Calculated properties

- Sr2CoCuP2 (P-6m2): MS1 (remark: doubtful: it includes the strain energy of another functional's geometry) ΔE<sub>f</sub> -0.67 eV atom⁻¹
- TiWO<sub>3</sub> (C2/m): HSE06 hybrid DFT (remark: doubtful: it includes the strain energy of another functional's geometry) ΔE<sub>f</sub> -2.14 eV atom⁻¹
- WAlO4 (P21/c): TM (remark: doubtful: it includes the strain energy of another functional's geometry) ΔE<sub>f</sub> -2.38 eV atom⁻¹
- Ta<sub>4</sub>ZnGaC<sub>2</sub> (P-6m2): SevenNet-l3i5 (machine-learned potential) ΔE<sub>f</sub> -0.47 eV atom⁻¹
- Sc<sub>3</sub>MnNi<sub>2</sub> (P4/mmm): MACE-MPA-0 (machine-learned potential) ΔE<sub>f</sub> -0.31 eV atom⁻¹
- V4Rh5 (I4/mmm): r²SCAN+D3(BJ) ΔE<sub>f</sub> -0.35 eV atom⁻¹
- Fe<sub>8</sub>Co<sub>6</sub>MnNi (Fmmm): DFT (PBEsol) ΔE<sub>f</sub> 0.02 eV atom⁻¹
- Sb<sub>4</sub>STe<sub>5</sub> (C2/m): r²SCAN+D3(BJ) ΔE<sub>f</sub> -0.16 eV atom⁻¹
- Ti<sub>3</sub>SiO (Cmcm): DFT-LDA (remark: doubtful: it includes the strain energy of another functional's geometry) ΔE<sub>f</sub> -1.75 eV atom⁻¹
- NaSrLaF<sub>6</sub> (P3): r2SCAN meta-GGA ΔE<sub>f</sub> -4.09 eV atom⁻¹
- AlSiS<sub>3</sub> (P-31m): rev-vdW-DF2 ΔE<sub>f</sub> -0.93 eV atom⁻¹
- Mg4Hg4SeSTe6 (Cm, #8): r2SCAN meta-GGA ΔE<sub>f</sub> -0.64 eV atom⁻¹
- InGaWO<sub>6</sub> (P-42<sub>1</sub>m): mBEEF (remark: doubtful: it includes the strain energy of another functional's geometry) ΔE<sub>f</sub> -2.03 eV atom⁻¹
- Ag<sub>3</sub>SbO<sub>4</sub> (P4<sub>1</sub>22): r2SCAN meta-GGA (remark: doubtful: two programs disagree under PBEsol) ΔE<sub>f</sub> -0.77 eV atom⁻¹
- LaAg<sub>2</sub>Al<sub>2</sub> (P4/nmm): PET-MAD-S 1.6 (machine-learned potential) ΔE<sub>f</sub> -0.40 eV atom⁻¹
- Mg<sub>4</sub>ZnIn<sub>5</sub> (P-1): r2SCAN meta-GGA ΔE<sub>f</sub> -0.08 eV atom⁻¹
- W<sub>2</sub>C<sub>3</sub> (Imm2): RPA@r²SCAN ΔE<sub>f</sub> 0.78 eV atom⁻¹
- MgTiN<sub>2</sub> (R-3m): r²SCAN+D3(BJ) ΔE<sub>f</sub> -1.64 eV atom⁻¹
- TiSnS<sub>3</sub>Se (P3m1): DFT-LDA ΔE<sub>f</sub> -0.90 eV atom⁻¹
- MoCo<sub>3</sub>SiGe<sub>3</sub> (P1): r2SCAN meta-GGA ΔE<sub>f</sub> -0.05 eV atom⁻¹
- SrYO (C2/m): r²SCAN+D3(BJ)-ATM ΔE<sub>f</sub> -2.09 eV atom⁻¹
- RuGa<sub>2</sub> (Fddd): HSE06 hybrid DFT ΔE<sub>f</sub> -0.56 eV atom⁻¹; vs experimental value: formation enthalpy -123 kJ/mol (give or take 0.017, by direct synthesis calorimetry)
- CuAl2-type In<sub>2</sub>Cu (I4/mcm): r2SCAN meta-GGA ΔE<sub>f</sub> -0.02 eV atom⁻¹
- AlGaPSb (Pm): vdW-DF2 ΔE<sub>f</sub> -0.37 eV atom⁻¹
- Ga<sub>3</sub>AlP<sub>3</sub>As (Pm): DFT (PBEsol) ΔE<sub>f</sub> -0.41 eV atom⁻¹
- BaRhCu<sub>2</sub> (R3m): r²SCAN+SOC (remark: doubtful: it includes the strain energy of another functional's geometry) ΔE<sub>f</sub> -0.12 eV atom⁻¹
- Ti<sub>10</sub>Zn<sub>8</sub>AlGa (I4/mmm): DFT (PBEsol) ΔE<sub>f</sub> -0.27 eV atom⁻¹
- Co<sub>4</sub>CN (Fdd2): OFR2 (remark: doubtful: it includes the strain energy of another functional's geometry) ΔE<sub>f</sub> -0.01 eV atom⁻¹
- Ag<sub>5</sub>Cu<sub>3</sub> (R3m): r²SCAN+SOC (remark: doubtful: it includes the strain energy of another functional's geometry) ΔE<sub>f</sub> 0.10 eV atom⁻¹
- Mn<sub>3</sub>Co (I4/mmm): DFT (PBEsol) (remark: doubtful) ΔE<sub>f</sub> -0.06 eV atom⁻¹
- SnPO3F (P21/c): r2SCAN meta-GGA (remark: doubtful: it includes the strain energy of another functional's geometry) ΔE<sub>f</sub> -2.24 eV atom⁻¹
- MoPdSe4 (P21/c): AM05 (remark: doubtful: it includes the strain energy of another functional's geometry) ΔE<sub>f</sub> -0.29 eV atom⁻¹